When Au<sub>Cu</sub> in Cu3Au-type Cu<sub>3</sub>Pd (16.7% Au doping) is calculated with LDA (VWN), the density of states within about 0.4 eV of the Fermi energy is 0.342 states/eV per atom. We ran optPBE-vdW on cubic Fe<sub>2</sub>Al<sub>3</sub>Si (iron aluminum silicide) (Fd-3m) and found that its formation energy is -0.38 eV atom⁻¹. When orthorhombic nickel monosilicide (Pmmn) is calculated with AM05, the computed band gap is 0.00 eV. Measurements on NiSi (Pnma) find a band gap of 0 eV (metallic, no gap). When V<sub>Sc</sub><sup>×</sup> (next to 12 Sc) in cubic Sc-In compound Sc<sub>7</sub>In (Fm-3m) (32 atoms per supercell) is calculated with HSE06, the density of states within about 0.4 eV of the Fermi energy is 1.042 states/eV per atom. We ran mBEEF on infinite-layer CuSrO<sub>2</sub> (P4/mmm) and found that its density of states within about 0.4 eV of the Fermi energy is 0.179 states/eV per atom. When a sheet of monoclinic TiHfTaSe<sub>6</sub> (titanium hafnium tantalum selenide) (Cm) (2-layer) is calculated with r2SCAN+D3(BJ), the vacuum work function is 5.11 eV. We ran SevenNet-l3i5 (machine-learned potential) on trigonal SrPb<sub>5</sub>Te<sub>6</sub> (strontium lead telluride) (P-31m) and found that its compression modulus is 35 GPa. We ran GAM on Na substituting for Zn in chalcopyrite ZnSiP2 (I-42d) (1 in 8) and found that its net spin magnetic moment per cell is 0.999 μB and its maximum spin magnetic moment on a single atom is 0.101 μB. When the (001) surface of CuTeSe (P213) (6.3 Å film) is calculated with LDA, the vacuum work function is 5.32 eV. When Pt<sub>Ni</sub> (next to 4 Ni and 8 Zn) in tetragonal Fe-Ni-Zn compound FeNi<sub>4</sub>Zn<sub>3</sub> (P4/mmm) (6.25% Pt doping) is calculated with PBEsol, the lattice parameter along the a axis is 2.615 Å, the cell parameter along the c axis is 13.44 Å, the doped-site bond distance d<sub>avg</sub>, averaged over the 12 nearest neighbours is 2.584 Å and the ΔV<sub>atom</sub>/V<sub>atom</sub> is 1.683 %. We ran HSE06 on Sn<sub>Si</sub> in sillimanite (Al<sub>2</sub>SiO<sub>5</sub>) (site fraction 1/4) and found that its computed widest band gap in the vicinity of the Fermi level is 5.722 eV and its computed ε(lowest unoccupied) − ε(highest occupied) is 5.722 eV. In the lab, undoped Al2SiO5 (Pnma) shows a band gap of 9.1 eV (single crystal, XPS valence edge plus core-level electron energy loss onset). We ran PBEsol on Hg<sub>In</sub> in a sheet of InSbO<sub>3</sub> (site fraction 1/6) and found that its net spin magnetic moment per cell is 0.925 μB and its maximum spin magnetic moment on a single atom is 0.076 μB. We ran optB88-vdW on V<sub>Pd</sub><sup>×</sup> in tetragonal Hf<sub>2</sub>PdH<sub>2</sub> (hafnium palladium hydride) (I4/mmm) (25 atoms per supercell) and found that its density of states within about 0.4 eV of the Fermi energy is 0.582 states/eV per atom. We ran PET-OMAD-S (machine-learned potential) on W<sub>Rh</sub><sup>×</sup> in orthorhombic W<sub>3</sub>RhB<sub>3</sub> (tungsten rhodium boride) (Cmcm) (42-site supercell, all Δμ = 0 relative to the elemental phases) and found that its E<sub>form</sub> is 1.42 eV. When a (11-20)-oriented surface of rhombohedral ordered PbS<sub>0.5</sub>Te<sub>0.5</sub> (R3m) (film 8.5 angstroms in thickness) is calculated with HSE06, the computed band gap is 1.87 eV. When a (11-20)-oriented surface of rhombohedral Pd-Ni-Cu compound PdNiCu<sub>2</sub> (R-3m) (film 7.8 angstroms in thickness) is calculated with HSE06 (remark: doubtful: it includes the strain energy of another functional's geometry), the surface formation energy is 1.46 J m-2.